{"formula": "CdZnNb2O7", "sg": "C2", "xc": "GGA-PBEsol", "formation energy [eV per atom]": -2.2}
{"formula": "Fe2AlB2", "sg": "Cmmm", "xc": "DFT-LDA", "density of states within about 0.2 eV of the Fermi level [states/eV per atom]": 0.543, "spin polarisation near the Fermi level [%]": -10.46, "largest spin moment on one atom [μB]": 1.203, "lab value": "ordered moment = 1.19 μB (powder, for Fe, 2 K, saturation magnetization per Fe atom)"}
{"formula": "BaSrHf2O6", "sg": "I-42m", "case": "+2% (110) biaxial strain", "xc": "GGA-PBEsol", "volume [Å³ per atom]": 14}
{"formula": "GeSi2C2Sn", "sg": "P3m1", "xc": "GGA-PBEsol", "volume [Å³ per atom]": 15}
{"formula": "Ta2O5", "sg": "Cmmm", "case": "under uniaxial strain of -1.5% in the [100] direction", "xc": "GGA-PBE", "remark": "doubtful", "electron effective mass [electron masses]": 0.42}
{"formula": "ordered Hf0.5Zr0.5O2", "sg": "Pc", "case": "-1.6% (001) biaxial strain", "xc": "vdW-DF", "energy relative to the unstrained cell [meV/atom]": 7.741, "mean in-plane stress, positive in tension [GPa]": -6.600}
{"formula": "ScNbP2Cl2", "sg": "Pm", "xc": "PBE+D3(BJ)", "volume [Å³ per atom]": 18}
{"formula": "InAl4As3Sb2", "sg": "R3m", "case": "in the GaAl4As3Sb2 lattice", "xc": "GGA-PBEsol", "electron effective mass [electron masses]": 0.10}
{"formula": "double perovskite Na2LiAlH6", "case": "under uniaxial strain of +1% in the [110] direction", "xc": "GGA-PBEsol", "volume [Å³ per atom]": 10}
{"formula": "Sn2InTaO6", "sg": "P4/mmm", "xc": "vdW-DF-cx", "hole mass (harmonic mean over directions) [m_e]": 0.677}
{"formula": "FeRhPd2", "sg": "Fm-3m", "xc": "GGA-PBEsol", "magnetic moment [μB per atom]": 0.9}
{"formula": "Ge2Sn", "sg": "I-4m2", "xc": "GFN1-xTB (tight binding)", "volume [Å³ per atom]": 27}